Simulation summary

compound	space group	case	method	calculated direct gap E_g,dir [eV]	measured
TaLuO4	P-4m2, No. 115	-	DFT-PBE	2.767	-
Sc2GaAlO6	P-6m2	-2.4% biaxial strain in the (0001) plane	DFT-HSE06	5.213	-
cubic BiK3	-	-	B3LYP	1.184	-
Y2Se2HI	Pmm2, No. 25	+3% biaxial strain parallel to (010)	DFT-PBE	0.453	-
Hf2SrBaO6	P4/mmm, No. 123	-0.75% biaxial strain parallel to (001)	DFT-PBE	4.049	-
rock-salt MgO	-	+1% biaxial strain parallel to (001)	GW (G₀W₀@PBE)	7.032	unstrained MgO (Fm-3m): band gap = 7.8 eV
Be4CdSSe4	Imm2, No. 44	-	r²SCANh	3.412	-
InNaGeS4	P63, No. 173	-	PBE0	2.973	-
wurtzite InP	-	-3% biaxial strain parallel to (11-20)	mBJ	1.690	InP (P63mc): band gap = 1.42 eV (nanostructure, 300 K, photoluminescence)
Y2Si3As4O3	P-421m, No. 113	-	HSE06@PBE	2.020	-
PbBr2	Cmce, No. 64	+1% biaxial strain parallel to (001)	GW (G₀W₀@PBE)	3.768	unstrained PbBr2 (Pnma): optical gap = 3.97 eV (8 K, polarized reflectance)
GeSc2Se2Te2	Imm2, No. 44	-	PBE0	1.615	-
Hg2Zn6S7Se	P3m1	-1% biaxial strain in the (11-20) plane	HSE06@PBE	1.716	-
Tl4O3	-	sheet, -2% biaxial strain in its plane	DFT (LDA)	1.287	-
SiPCl	P1, No. 1	-1.6% [001] uniaxial strain	PBEsol+D3(BJ)	0.831	-
ZnCd2MgS4	P3m1, No. 156	ε = +2% along [1-100], all other strain components zero	DFT-PBEsol	1.400	-
NbScMg2O6	P4/mmm, No. 123	-	DFT-PBE	1.637	-
GaScN2	R-3m, No. 166	-	vdW-DF-cx	2.776	-
TiHfO4	Pc, No. 7	+3.6% [010] uniaxial strain	DFT-HSE06	4.441	-
ZnCdS2	P3m1, No. 156	-	DFT (LDA)	1.198	-
zinc-blende BP	-	-1.5% biaxial strain parallel to (001)	GW (G₀W₀@PBE)	4.259	BP (F-43m): smallest direct gap = 4.25 eV (film, photo- and electroreflectance)
fluorite-type SrF2	-	-	DFT-HSE06	8.903	-
Se	P3121	+1.5% shear strain between [11-20] and [1-100]	PBE+D3(BJ)	0.482	unstrained Se (P3221): smallest direct gap = 1.95 eV (at an unstated temperature)
CdSnO2	P4mm, No. 99	-	HSE06@PBE	1.430	-
Li3Na3Sb2	P3m1, No. 156	-	GW (G₀W₀@PBEsol)	1.520	-
γ-TeO2	-	+1.5% biaxial strain in (001), no Poisson relaxation	HSE06@PBE	4.375	unstrained TeO2 (alpha-TeO2 (paratellurite), P41212): smallest direct gap = 3.79 eV (powder, diffuse reflectance spectroscopy)
SnTiBa2O6	Pmm2, No. 25	+0.5% [001] uniaxial strain	DFT-PBEsol	2.206	-
MgZnSi2O6	R3	-3.6% uniaxial strain along [11-20], other dimensions held	DFT-r2SCAN	5.887	-
InGa3Se2S2	P3m1	-1% uniaxial strain along [11-20]	PBE+D3(BJ)	0.915	-
W2Mo2SSe7	Cm	+1.5% biaxial strain in the (100) plane	HSE06@PBE	1.790	-
HfZrPb2O6	Pmm2, No. 25	-1% biaxial strain parallel to (001)	DFT-PBEsol	2.547	-
rutile (TiO2)	-	-1% biaxial strain parallel to (001)	GFN1-xTB (tight binding)	1.464	unstrained TiO2 (rutile, P42/mnm): smallest direct gap = 3.2 eV